DFT results

r²SCAN gives HfVN2 (Ama2) (remark: doubtful: it includes the strain energy of another functional's geometry) a formation energy from the elements of -1.46 eV/atom.

GGA-PBE gives CuSbBr4 (P2/m) (at p = 2 GPa) a mean atomic volume of 28.0 A^3/atom.

GGA-PBE gives Nb6Co16Si7 (Fm-3m) a total magnetic moment per atom of 0.00 Bohr magnetons per atom.

GGA-PBE predicts that CuNiSn2 (P-3m1) (on the lattice of AgNiSn2) has an average DOS within approximately ±0.2 eV of the Fermi level of 0.449 states/eV per atom and an average vF of 7.788 10⁵ m/s.

PBE+U gives SrBiFeMnO6 (R3) (-4.5% axial strain in the [0001] direction) a max. atomic spin moment ms of 4.162 Bohr magnetons.

mBJ predicts that Ge2SeTe (R-3m) has a calculated lowest direct band-gap energy E_dir of 0.469 eV.

SevenNet-l3i5 (machine-learned potential) gives Ta2CrN3 (Immm) a formation energy from the elements of -0.73 eV/atom.

GGA-PBE predicts that Ta2Ti2CN3 (Pmm2) has an average DOS within approximately ±0.2 eV of the Fermi level of 0.400 states/eV per atom.

GGA-PBE predicts that NbV2In (Ama2) (+1.5% (001) biaxial strain, out-of-plane dimension fixed) has an average DOS within approximately ±0.2 eV of the Fermi level of 1.375 states/eV per atom, an energy relative to the unstrained structure of 7.441 meV/atom and a ⟨σ∥⟩ (tension positive) of 4.667 GPa.

GGA-PBEsol predicts that Mn2TeSe (R-3m) (+3% shear deformation between [11-20] and [0001]) has an average nearest-neighbor distance of 2.648 Å, a smallest first-neighbour distance of selenium of 2.597 Å and a maximum first-shell bond length around selenium of 2.662 Å.

PET-MAD-S 1.6 (machine-learned potential) predicts that Ga6PAs2Sb3 (Pm) has a min. optical phonon freq. at Γ (imag. as negative) of 49.06 cm-1.

PET-MAD-S 1.6 (machine-learned potential) gives Ti4CN3 (Pm-3m) (remark: without LO-TO splitting) a highest-frequency Γ mode without LO–TO splitting of 569 cm-1.

GFN1-xTB (tight binding) gives SiGe (P3m1) (-2% axial strain in the [0001] direction) a mean atomic volume of 22.8 A^3/atom.

MACE-MPA-0 (machine-learned potential) gives SrPbRu2O6 (I-42m) ((001) in-plane biaxial strain of -0.5%) a mean atomic volume of 12.7 A^3/atom.

GGA-PBE gives Hg2SeTe (P3m1) (remark: doubtful) a formation energy from the elements of -0.16 eV/atom.

PBEsol+D3 predicts that trigonal Se ((0001) in-plane biaxial strain of -0.8%) has a mean atomic volume of 23.4 A^3/atom. Measurements on unstrained Se (P3121) find a volume of 26.10 Å³/atom (diffraction).